Computed values

| Crystal | Space group | observed | Functional | Remark | Isotropic shear modulus [GPa] | Isotropic Young's modulus [GPa] | Isotropic Poisson's ratio | Elastic constant C11 [GPa] | Elastic constant C12 [GPa] | Elastic constant C13 [GPa] |
|---|---|---|---|---|---|---|---|---|---|---|
| rock-salt NaCl | Fm-3m | shear modulus 14.8 GPa (isotropic-solid value), Young's modulus 42 GPa (single crystal, whisker, along its axis), Poisson's ratio 0.25 (cubic, polycrystal, 293 K), C11 48.7 GPa (single crystal, 300 K), C12 12.9 GPa (rock salt, single crystal, bending and torsion) | revPBE+D3 | - | 16.6 | 41.2 | 0.241 | 62.4 | 8.6 | 8.6 |
| rock-salt rubidium chloride | Fm3̄m | shear modulus 7.63 GPa (rock salt, 295 K, Hill average from single-crystal stiffnesses, ultrasonic pulse), Young's modulus 19.73 GPa (NaCl structure, polycrystal, 298 K, Voigt-Reuss-Hill average of single-crystal constants, from single-crystal elastic constants), Poisson's ratio 0.297 (rock salt, 295 K, Hill average from single-crystal stiffnesses, ultrasonic pulse), C11 36.1 GPa (cubic, 298 K), C12 6.1 GPa (rock salt, single crystal) | rev-vdW-DF2 | - | 8.61 | 22.1 | 0.285 | 43.1 | 4.2 | 4.2 |
| MnWO₄ (manganese tungsten oxide) | P2/c | - | HSE06+D3 | D3 may have made this false; near a switch in D3 | 57.3 | 152 | 0.327 | 218 | 103 | 115 |
| B20 iron monosilicide | - | shear modulus 116.5 GPa (ultrasonic interferometry with synchrotron X-rays), Young's modulus 310 GPa, C11 316.7 GPa (single crystal, 300 K), C12 112.9 GPa (single crystal, 292.8 K, ultrasonic pulse-echo) | optB88-vdW | - | 134 | 330 | 0.234 | 357 | 132 | 132 |
| otavite (cadmium(II) carbonate) | R3̄c | - | r2SCAN+rVV10 | - | 36.5 | 98.8 | 0.352 | 202 | 107 | 86.8 |
| corundum-type dititanium trioxide | R3̄c | shear modulus 94.5 GPa, Poisson's ratio 0.303 (α-Al2O3 type, 300 K, Hill average of single-crystal constants, ultrasonic pulse) | vdW-DF3-opt2 | - | 88.9 | 236 | 0.326 | 347 | 172 | 171 |
| InSb (indium monoantimonide) | - | shear modulus 22.1 GPa (isotropic average of measured elastic constants), Young's modulus 61.9 GPa (zincblende, isotropic polycrystal average), Poisson's ratio 0.298 (isotropic average of measured elastic constants), C11 67.2 GPa (zincblende, 298 K), C12 36.45 GPa (single crystal, 300 K) | PBE0 | - | 24.3 | 61.7 | 0.272 | 67.0 | 34.2 | 34.2 |
| β-gallium monosulfide | P6₃/mmc | C11 157 GPa (β, single crystal, Brillouin scattering), C12 35.7 GPa (single crystal), C13 15 GPa (295 K, ultrasound) | PBEsol | - | 15.1 | 36.8 | 0.219 | 110 | 27.4 | 3.7 |